First-principles data

Al$_7$As$_5$Sb$_2$ (R3m, #160), at 6 GPa; hybrid DFT (HSE06); volumetric strain: -7.229 %
RbSrCO$_3$F (P-6m2, #187); DFT (PBEsol) (remark: without LO-TO splitting); highest Γ-point phonon frequency: 1433 cm^-1
HfCl$_2$Br$_2$ (P2/c, #13); HSE06+D3; lattice parameter a: 6.487 Å; unit-cell parameter b: 8.136 Å; cell length c: 6.224 Å; density: 4.259 g/cm^3; mean distance to the closest neighbouring atom: 2.458 Å; interaxial angle β in the conventional cell: 103.7 °
yttrium nickel silicide (YNi$_2$Si$_2$) (I4/mmm, #139), +1% biaxial strain in the (110) plane; DFT-LDA; volume per atom: 14.2 Å³/atom; vs measured: unstrained YNi2Si2 (I4/mmm): volume 14.97 Å³/atom (diffraction)
palladium silicide (I4/mmm, #139); PBEsol+DMFT; largest long-lived d-shell local moment in the paramagnetic state: 0.022 μB; highest instantaneous on-site magnetic moment of the d electrons: 0.757 μB; m*/m$_{band}$: 1.021
Cs$_2$SCl$_4$IBr (I4mm, #107); hybrid DFT (HSE06); formation energy: -0.96 eV atom⁻¹
magnesium silicide (Fm-3m, #225), -2% biaxial strain in the (111) plane; SevenNet-0 (machine-learned potential); volume per atom: 21.0 Å³/atom; vs measured: unstrained Mg2Si (Fm-3m): volume 21.34 Å³/atom (diffraction)
magnesium zirconium oxide (MgZr$_3$O) (Pm-3m, #221); MACE-MPA-0 (machine-learned potential); volume per atom: 18.5 Å³/atom
La$_2$Cr$_4$SiGe$_3$C$_2$ (I4mm, #107); MACE-MPA-0 (machine-learned potential); formation energy: -0.39 eV atom⁻¹
scandium aluminum nitride (ScAl$_2$N$_3$) (P-6m2, #187), +1.5% uniaxial strain along [1-100], other dimensions held; hybrid DFT (HSE06); mean distance to the closest neighbouring atom: 1.995 Å; shortest bond length from Al to its first coordination sphere: 1.963 Å; maximum first-shell Al–neighbour separation r$_{max}$: 2.185 Å
Cd$_3$SnSeTe$_3$ (P4/mmm, #123); OFR2; volume per atom: 27.0 Å³/atom
Y$_3$Ag$_2$Al intermetallic (P4/mmm, #123); DFT (PBEsol); formation energy: -0.38 eV atom⁻¹